First-principles data

## trigonal MgAs2O6 [P-31m, no. 162]
r²SCAN results
calculated widest gap near the Fermi level: 3.955 eV
calculated gap between filled and empty levels: 3.955 eV

## orthorhombic Cu3PSe4 [Pmn2_1, no. 31], niobium dopant on a copper site (Nb_Cu) (site 1 of 2), 1 out of 12
GW (G0W0@HSE06) results
calculated widest gap near the Fermi level: 0.504 eV
calculated gap between filled and empty levels: 0.504 eV
experiment: undoped Cu3PSe4 (Pmn21): band gap 1.35 eV (optical band gap)

## Hf2S3Se, tellurium dopant on a selenium site (Te_Se) in a sheet, 1 out of 6
HSE06 results
electron affinity: 5.00 eV

## L12 Ni3In, manganese dopant on a nickel site (Mn_Ni), 16.7% Mn doping
r²SCAN results
mean distance from the doped site to its 12 nearest neighbours: 2.658 Å
change in volume per atom: 4.335 %

## orthorhombic Hf2FePdCu2Al2 [Pmm2, no. 25], neutral copper antisite on the hafnium site (Cu_Hf), 32-atom supercell, elemental reference states
MACE-MPA-0 (machine-learned potential) results
defect formation energy: 1.36 eV

## trigonal Co3Ag4Cu5 [P3m1, no. 156], cadmium dopant on a copper site (Cd_Cu) (site 2 of 5), 20% Cd doping
PBEsol results
lattice constant a: 2.697 Å
lattice constant c: 26.14 Å
mean distance from the doped site to its 12 nearest neighbours: 2.809 Å
change in volume per atom: 5.049 %

## trigonal CdI2 [P-3m1, no. 164], nanosheet, 2 layers thick
HSE06+D3 results
calculated band gap: 3.38 eV
experiment: bulk CdI2 (phase not stated): band gap 3.48 eV

## monoclinic Hg2ZnTe3 (010) [Cc, no. 9], t_film = 6.8 Å
r²SCAN results
ionization potential: 5.17 eV

## tetragonal MgTi2Rh3 [P4/mmm, no. 123], neutral magnesium-site vacancy (V_Mg), 24-atom supercell, elemental reference states
r2SCAN+SOC results
defect formation energy: 2.22 eV

## monoclinic TiPt4Ni3Si8 [Pm, no. 6], neutral nickel antisite on the platinum site (Ni_Pt) (site 2 of 4), 32-atom supercell, elemental reference states
optB88-vdW results
remark: doubtful: it includes the strain energy of another functional's geometry
defect formation energy: 0.31 eV

## orthorhombic Nb8RuAl3C4 [Imm2, no. 44]
HISS results
density of states within about 0.4 eV of the Fermi level: 0.271 states/eV per atom

## triclinic Zr5TaAsN5 [P1, no. 1], middle impurity pair
PET-OMAD-S (machine-learned potential) results
remark: doubtful: the cells may differ in a second way, such as a distortion that only some of them made, so their differences needn't come from the stated change
interaction energy of the pair (negative for attraction): -0.942 eV

## orthorhombic LaIrAl (010) [Pnma, no. 62], t_film = 6.4 Å
r²SCAN results
surface energy: 1.25 J/m²

## monoclinic HfTiSe2Te2 [Cm, no. 8], nanosheet, layer number N = 1
rVV10 results
calculated band gap: 0.00 eV

## Li2O [P42/mnm], (110) surface, 12.1 Å film
PBEsol results
surface energy: 0.72 J/m²

## Ta8Ag [I4/mmm], (100) surface, 9.6 Å film
r2SCAN+SOC results
density of states within about 0.2 eV of the Fermi level: 1.011 states/eV per atom

## La3PdSn3Ge2 [P-62m], (10-10) surface, 6.6 Å film
r²SCAN results
surface energy: 0.66 J/m²

## kesterite Cu2ZnGeS4 [I-4], Se substituting for Ge, 1 in 4
r²SCAN results
lattice constant a: 5.338 Å
lattice constant c: 10.57 Å
mean distance from the doped site to its 4 nearest neighbours: 2.453 Å
change in volume per atom: 1.632 %

## M-type LuTaO4 [C2/c, no. 15]
HSE06 results
lattice constant a: 6.922 Å
lattice constant b: 10.87 Å
lattice constant c: 5.029 Å

## SrMgAg5 [I-4m2], (100) surface, 7.2 Å film
r2SCAN+SOC results
work function: 3.95 eV

## ScPt2Ga7 [Fmmm], Sn substituting for Ga (12-fold site), 1 in 21
rev-vdW-DF2 results
density of states within about 0.4 eV of the Fermi level: 0.285 states/eV per atom

## monoclinic NbMoAs4 [P2/m, no. 10]
PBEsol results
energy of formation: -0.45 eV per atom

## tetragonal Zr2HF [P-4m2, no. 115]
MS2 results
remark: doubtful: it includes the strain energy of another functional's geometry
energy of mixing from ZrH and ZrF in the P42/mmc structure: -38.75 meV/atom

## Ba4PtAg2 [C2/m], (110) surface, 9.0 Å film
r2SCAN+D3(BJ)-ATM results
work function: 2.35 eV